DFT results

Task: estimate the r²SCAN result for hexagonal Mn5Si3.
Answer: length of lattice vector a 6.961 Å and lattice constant c 4.822 Å
Experimentally, it has a = 6.897, c = 4.808 Å (diffraction).

Q: What does PBE+D3 give for As3Sn4 in R-3m, #166?
A: The length of lattice vector a is 4.093 Å and the lattice constant c is 35.957 Å.
In experiments on it, a = 4.087, c = 36.045 Å (X-ray diffraction).

Q: What does r2SCAN+D4 give for Cl4Ta in C2/m, #12?
A: The length of lattice vector a is 11.956 Å, the b-axis length is 6.769 Å, the lattice constant c is 8.256 Å and the lattice angle β is 131.55 °.
When it is measured, a = 11.898, b = 6.775, c = 8.145 Å (diffraction cell quoted from ICSD 402406, on the paper's own axes).

Task: estimate the r²SCAN result for C-type O3Y2.
Answer: length of lattice vector a 10.606 Å
When it is measured, a = 10.604 Å (bixbyite).

Q: What does HSE06+D3 give for CsLaO12P4 in P21, #4?
A: The length of lattice vector a is 7.210 Å, the b-axis length is 9.249 Å, the lattice constant c is 8.785 Å and the lattice angle β is 99.17 °.

Task: estimate the LDA result for AuI in P42/ncm.
Answer: length of lattice vector a 4.096 Å and lattice constant c 13.927 Å
In the lab, it shows a = 4.35 Å (AuI type, tetragonal).

Q: What does SCAN give for A15 AuZr3?
A: The length of lattice vector a is 5.482 Å.
In experiments on it, a = 5.482 Å (A15).

Q: What does rVV10 give for seligmannite (AsCuPbS3)?
A: The length of lattice vector a is 7.770 Å, the b-axis length is 8.186 Å and the lattice constant c is 8.870 Å.
When it is measured, a = 7.634, b = 8.076, c = 8.737 Å (diffraction, on the paper's own axes).

Task: estimate the HSE06+D3 result for O11Pr2Te4 in C2/c, #15.
Answer: length of lattice vector a 12.588 Å, b-axis length 5.211 Å, lattice constant c 16.165 Å and lattice angle β 106.07 °

Task: estimate the r2SCANh result for Rh2Si in Pnma.
Answer: length of lattice vector a 5.424 Å, b-axis length 3.924 Å and lattice constant c 7.322 Å
Experimentally, it has a = 5.41, b = 3.93, c = 7.38 Å (X-ray diffraction, on the paper's own axes).

Q: What does GGA-PBEsol give for C15 HfMo2?
A: The length of lattice vector a is 7.491 Å.
Experiment gives it a = 7.56 Å (C15 Cu2Mg type).

Q: What does r²SCAN give for half-Heusler NiSnZr?
A: The length of lattice vector a is 6.117 Å.
Experiment gives it a = 6.113 Å (diffraction).

Q: What does RPBE give for CuAlTe2 in I-42d?
A: The length of lattice vector a is 6.166 Å and the lattice constant c is 12.228 Å.
In the lab, it shows a = 5.976, c = 11.8 Å (chalcopyrite, 298 K).

Q: What does RPBE give for Ni3Ti-type Pd3Zr?
A: The length of lattice vector a is 5.728 Å and the lattice constant c is 9.417 Å.
In experiments on it, a = 5.612, c = 9.235 Å.

Q: What does r2SCANh give for T′-phase CuNd2O4?
A: The length of lattice vector a is 3.944 Å and the lattice constant c is 12.234 Å.
In the lab, CuNd2O4 (I4/mmm) shows a = 3.943, c = 12.155 Å (X-ray powder diffraction).

Task: estimate the MS2 result for NaCl-type NU.
Answer: length of lattice vector a 4.815 Å
As measured, it has a = 4.88 Å (face-centred cubic).